First-principles data

monoclinic ordered Ga0.75Al0.25N (Pm), neutral interstitial oxygen atom, calculated in a cell of 32 atoms; HSE06@PBE; computed largest gap near E_F 3.834 eV; computed electronic gap between occupied and empty levels 3.834 eV; vs experiment: Ga0.75Al0.25N (alloy, P63mc): band gap 3.95 eV (film, 106 nm, 300 K, spectroscopic ellipsometry)
Zr2N2ClBr, vanadium at the zirconium position (site 1 of 2) in a sheet, site fraction 1/8; HSEsol (remark: doubtful); computed largest gap near E_F 2.142 eV; total magnetic moment per cell 1 μB
MgS (P63mc); DFT-PBE; computed largest gap near E_F 3.688 eV; computed electronic gap between occupied and empty levels 3.688 eV
monoclinic GaAl3B2As6 (Cm), neutral interstitial gallium, calculated in a cell of 36 atoms; PBE+D4; computed largest gap near E_F 0.372 eV; computed electronic gap between occupied and empty levels 0.000 eV
monoclinic In2Al5P6As (Cm), neutral indium antisite on the aluminum site (site 1 of 5), calculated in a cell of 42 atoms; PBE0@PBE; computed largest gap near E_F 2.568 eV; computed electronic gap between occupied and empty levels 2.568 eV
MgZnSiO4 (Imma), neutral O vacancy (next to 1 Mg, 1 Si and 2 Zn), 28-atom cell; DFT-r2SCAN; computed largest gap near E_F 1.760 eV; computed electronic gap between occupied and empty levels 1.760 eV
orthorhombic CdZnSnO4 (Imma); mBJ; computed largest gap near E_F 2.382 eV; computed electronic gap between occupied and empty levels 2.382 eV
AlIn3P4 (P-43m), neutral Li interstitial, 32-atom cell; PBEsol+D3; computed largest gap near E_F 1.333 eV; computed electronic gap between occupied and empty levels 0.000 eV; vs experiment: AlIn3P4 (alloy, P63mc): band gap 2.05 eV (nanostructure, 300 K, cathodoluminescence)